{"formula": "trigonal V6CO2", "sg": "P-31m", "xc": "PBEsol", "electronic density of states near the Fermi level (within about 0.2 eV) [states/eV per atom]": 0.787, "G_VRH [GPa]": 104.6, "Young's modulus (Voigt–Reuss–Hill average) [GPa]": 276.4, "C11 [GPa]": 377.3, "C12 [GPa]": 183.1, "C13 [GPa]": 204.7}
{"formula": "rhombohedral COSe", "sg": "R3m", "xc": "rVV10", "theoretical direct band gap [eV]": 3.792}
{"formula": "trigonal Hf3TaAl2C2", "sg": "P-3m1", "case": "P-3m1 ordering, 17% unlike pairs", "xc": "PBEsol", "volume per atom [A^3/atom]": 16}
{"formula": "monoclinic ZrW3O8", "sg": "Cm", "xc": "r2SCAN", "density [g/cm³]": 8.266, "avg. NN distance rNN [Å]": 1.948, "a-axis lattice constant [Å]": 12.36, "b lattice parameter [Å]": 4.043, "c [Å]": 6.578, "β (conventional cell) [deg]": 109.6}
{"formula": "CdZn3O4", "sg": "R-3m", "xc": "HSE06", "remark": "doubtful: it includes the strain energy of another functional's geometry", "formation energy per atom [eV atom⁻¹]": -1.3}
{"formula": "tetragonal Sr2B2SiO7", "sg": "P-42_1m", "xc": "SCAN", "remark": "doubtful: it includes the strain energy of another functional's geometry", "formation energy per atom [eV atom⁻¹]": -3.1}
{"formula": "hexagonal Mg3PN3", "sg": "P6_3/mmc", "xc": "AM05", "theoretical band-gap energy [eV]": 0.0}
{"formula": "tetragonal Co5Al4Ge", "sg": "P4/mmm", "xc": "MS-B86bl", "electronic density of states near the Fermi level (within about 0.2 eV) [states/eV per atom]": 0.342, "electron spin polarization in an energy window around EF [%]": 44.66, "maximum spin magnetic moment on a single atom [Bohr magnetons]": 0.738}
{"formula": "tetragonal WRu4Ag3", "sg": "I4/mmm", "xc": "PET-OMat-S (machine-learned potential)", "G_VRH [GPa]": 79.28, "Young's modulus (Voigt–Reuss–Hill average) [GPa]": 208.4, "C11 [GPa]": 285.5, "C12 [GPa]": 154.6, "C13 [GPa]": 143.1, "C33 [GPa]": 240.2}
{"formula": "trigonal Te", "sg": "P3_121", "experimental value": "volume 34.00 Å³/atom (diffraction)", "xc": "r2SCAN", "volume per atom [A^3/atom]": 36}
{"formula": "cubic Sc6LuGaO", "sg": "F-43m", "xc": "LDA", "electronic density of states near the Fermi level (within about 0.2 eV) [states/eV per atom]": 0.956}
{"formula": "orthorhombic Sr3C", "sg": "Cmme", "case": "fixed Ba3C cell", "xc": "r2SCAN+SOC", "theoretical band-gap energy [eV]": 0.0}